Q: What does DFT (LDA) give for Al3PSb2 in Imm2?
A: The hole mass (harmonic mean over directions) is 0.285 m_e.

Task: estimate the DFT (PBE) result for hexagonal Mo-W-Ru-Co compound MoWRu$_{4}$Co$_{2}$ in P$\bar{6}$m2, no. 187 (superlattice, 1/1 stacking).
Answer: density 12.11 g/cm³, mean distance to the nearest neighbour 2.609 Å, lattice constant a 2.733 Å, lattice constant c 17.00 Å, mean distance from Mo to its 12 nearest neighbours 2.725 Å and mean distance from W to its 12 nearest neighbours 2.733 Å

Task: estimate the DFT (PBEsol) result for monoclinic Zr$_{4}$S$_{4}$SeTe$_{3}$ in Cm, no. 8.
Answer: volume 25.4 Å³ per atom

Task: estimate the DFT (PBE) result for orthorhombic ZrSnSi$_{4}$C$_{2}$Ge$_{4}$ in Pmm2, no. 25 (superlattice, 2/2 stacking).
Answer: volume 19.5 Å³ per atom

Q: What does DFT (PBE) give for trigonal Mn$_{2}$Cd$_{2}$AsPI$_{2}$ in P3m1, no. 156 (superlattice, 2/2 stacking)?
A: The volume is 24.6 Å³ per atom.

Q: What does rev-vdW-DF2 give for a freestanding sheet of molybdenum telluride MoTe$_{2}$?
A: The ionization potential is 5.11 eV.

Task: estimate the DFT (PBEsol) result for cubic perovskite SrTaO$_{3}$.
Answer: energy of formation -2.98 eV per atom

Q: What does rVV10 give for orthorhombic Ta-W-Mo compound TaWMo$_{4}$ in Cmmm, no. 65 (superlattice, 1/1 stacking) (remark: doubtful: it includes the strain energy of another functional's geometry)?
A: The energy of formation is -0.03 eV per atom.

Q: What does DFT (r2SCAN) give for monoclinic HfZr$_{2}$MoC$_{2}$N$_{2}$ in Cm, no. 8 (superlattice, 1/1 stacking)?
A: The energy of formation is -0.88 eV per atom.

Q: What does DFT (PBEsol) give for monoclinic lithium magnesium bismuth arsenide Li$_{2}$Mg$_{2}$BiAs in P2$_{1}$/m, no. 11 (superlattice, 4/4 stacking)?
A: The energy of formation is -0.52 eV per atom.

Q: What does PBE+D3(BJ) give for monoclinic ZrSnSe$_{2}$S$_{2}$ in P2/m, no. 10 (superlattice, 2/2 stacking) (remark: doubtful)?
A: The density of states within about 0.4 eV of the Fermi level is 0.194 states/eV per atom.

Q: What does rev-vdW-DF2 give for a freestanding sheet of vanadium telluride VTe$_{2}$ (2L, θ = 180°, Te atop Te)?
A: The ionization potential is 5.24 eV.

Q: What does DFT (PBEsol) give for alpha-WSi$_{2}$?
A: The volume is 13.4 Å³ per atom.
Experiment gives it a volume of 13.48 Å³/atom (diffraction).

Task: estimate the DFT (PBEsol) result for orthorhombic Ti$_{2}$Zr$_{2}$SiGe in Amm2, no. 38 (superlattice, 1/1 stacking).
Answer: energy of formation -0.71 eV per atom

Task: estimate the DFT (LDA) result for a freestanding sheet of VSSe (2L, θ = 180°, Se atop Se).
Answer: density of states within about 0.2 eV of the Fermi level 0.743 states/eV per atom, spin polarisation near the Fermi level 2.00 % and largest spin moment on one atom 0.418 μB

Q: What does PET-OMat-S (machine-learned potential) give for orthorhombic Cd$_{2}$Zn$_{2}$SeTe$_{3}$ in Pmm2, no. 25?
A: The volume is 31.2 Å³ per atom.

Q: What does rev-vdW-DF2 give for WMoSeSTe2 in P3m1 (2 + 2 superlattice)?
A: The density is 8.127 g/cm³, the mean distance to the nearest neighbour is 2.573 Å, the lattice constant a is 3.382 Å, the lattice constant c is 26.65 Å, the mean distance from Se to its 3 nearest neighbours is 2.548 Å and the mean distance from S to its 3 nearest neighbours is 2.444 Å.

Task: estimate the PBEsol+D3(BJ) result for orthorhombic AsSI in Pnma, no. 62.
Answer: calculated band gap 1.27 eV

Q: What does DFT (PBEsol) give for monoclinic RuPtNi$_{2}$Si$_{2}$Ge$_{2}$ in Pm, no. 6 (superlattice, 1/1 stacking)?
A: The density is 9.272 g/cm³, the mean distance to the nearest neighbour is 2.372 Å, the lattice constant a is 5.366 Å, the lattice constant b is 3.430 Å, the lattice constant c is 5.984 Å and the β of the conventional cell is 90.45 °.

Q: What does DFT (PBEsol) give for CsLuSeS in P21/m (2 + 2 superlattice)?
A: The energy of formation is -1.76 eV per atom.

Task: estimate the MACE-MPA-0 (machine-learned potential) result for monoclinic palladium platinum germanide PdPtGe$_{2}$ in P2$_{1}$/c, no. 14 (superlattice, 2/2 stacking).
Answer: shear modulus (Hill average) 42.65 GPa and Young's modulus (Hill average) 115.2 GPa

Q: What does hybrid DFT (HSE06) give for a freestanding sheet of zirconium sulfide ZrS$_{2}$ (2L, θ = 180°, S atop S)?
A: The ionization potential is 7.04 eV.

Task: estimate the DFT (PBE) result for monoclinic CoNiGeSi in Pm, no. 6 (superlattice, 2/2 stacking).
Answer: volume 12.7 Å³ per atom

Q: What does DFT (LDA) give for monoclinic Sn4SSeTe2 in Pm (remark: doubtful)?
A: The mean electron mass is 0.23 electron masses.

Task: estimate the SevenNet-0 (machine-learned potential) result for fluorite-type CoSi$_{2}$ in Fm$\bar{3}$m, no. 225.
Answer: volume 12.9 Å³ per atom
Measurements on it find a volume of 12.87 Å³/atom (diffraction).

Q: What does hybrid DFT (HSE06) give for hexagonal Fe$_{2}$SbSe in P$\bar{6}$m2, no. 187?
A: The calculated band gap is 0.00 eV.

Task: estimate the Stillinger-Weber (force field) result for trigonal ordered ZnTe$_{0.5}$Se$_{0.5}$ in P3m1, no. 156.
Answer: bulk modulus 78 GPa

Task: estimate the DFT (PBE) result for orthorhombic Au-Pd-In-Sn compound Au$_{2}$Pd$_{2}$In$_{3}$Sn in Pmm2, no. 25.
Answer: energy of formation -0.32 eV per atom

Task: estimate the DFT (PBE) result for orthorhombic ordered Hf$_{0.5}$Ti$_{0.5}$Ge in Amm2, no. 38.
Answer: lattice constant a 7.545 Å, lattice constant b 3.844 Å, lattice constant c 4.876 Å, density 8.728 g/cm³, mean distance to the nearest neighbour 2.664 Å and mean distance from Hf to its 12 nearest neighbours 3.001 Å

Q: What does DFT (PBE) give for orthorhombic scandium niobium oxide ScNbO$_{4}$ in Cmmm, no. 65?
A: The mean electron mass is 0.88 electron masses.

Task: estimate the PW91 result for chalcopyrite AgAlS$_{2}$.
Answer: volume 21.9 Å³ per atom
As measured, AgAlS2 (I-42d) has a volume of 20.80 Å³/atom (diffraction).

Q: What does RPBE give for VSnSe2S2 in P3m1 (2 + 2 superlattice)?
A: The calculated band gap is 0.00 eV.